Simulation summary

Calculations on Pd$_{5}$Pt$_{2}$Cr$_{3}$ (P4/mmm, no. 123) with optPBE-vdW yield a D(E) averaged from about 0.2 eV below to about 0.2 eV above E$_{F}$ of 1.096 states/eV per atom, a spin polarization near E$_{F}$ of 6.32 % and a maximum spin magnetic moment on a single atom of 0.678 Bohr magnetons.

Calculations on InCoLi$_{2}$F$_{7}$ (Ima2, no. 46) with PBE+U yield a magnetization M of 0.00 μB/atom.

With PBEsol, we obtain for Mo2FeB2 (P4/mbm) a volume of 10.2 Å³/atom. Experimentally, Mo2FeB2 (P4/mbm) has a volume of 10.60 Å³/atom (diffraction).

Calculations on SrGeS$_{2}$O$_{8}$ (R-3m, no. 166) with PBEsol yield a volume of 12.3 Å³/atom.

Calculations on CdSiP$_{2}$ chalcopyrite with HSE06 yield a theoretical E$_{g}$ (direct) of 2.015 eV and a harmonic mean of the directional hole effective masses of 0.300 m₀. Experiment gives it a smallest direct gap of 2.71 eV (300 K, reflectance spectra) and a hole mass of 0.7 m_e (chalcopyrite).

With r²SCAN, we obtain for FeNbTi$_{3}$ (C2/m, no. 12) (6 GPa) a D(E) averaged from about 0.2 eV below to about 0.2 eV above E$_{F}$ of 0.921 states/eV per atom.

Calculations on CoKO$_{2}$ (P6$_{3}$/mmc, no. 194) with PET-OMat-S (machine-learned potential) yield a minimum optical phonon frequency ω$_{min}$ at the Γ point (imaginary modes negative) of 78.82 cm⁻¹.

With GW (G0W0@PBEsol), we obtain for SnCoMn$_{2}$ (F-43m, no. 216) a D(E) averaged from about 0.2 eV below to about 0.2 eV above E$_{F}$ of 0.982 states/eV per atom and a spin polarization near E$_{F}$ of -47.41 %.

With WC, we obtain for PbGe$_{3}$Te$_{4}$ (R3m, no. 160) (3 GPa) a theoretical band gap of 0.42 eV.

Calculations on NbYN$_{2}$ (P-6m2, no. 187) with MACE-MPA-0 (machine-learned potential) yield a volume of 12.5 Å³/atom.

With mBJ, we obtain for ordered Ba$_{0.5}$Ca$_{0.5}$TiO$_{3}$ (Pmm2, no. 25) (constrained to the BaSrTi$_{2}$O$_{6}$ lattice) a theoretical band gap of 3.24 eV.

With r²SCAN-L, we obtain for V$_{2}$Sr$_{3}$O$_{8}$ (R-3m, no. 166) (+3% biaxial (0001) strain at constant perpendicular cell length) (remark: doubtful) a harmonic mean of the directional hole effective masses of 2.483 m₀.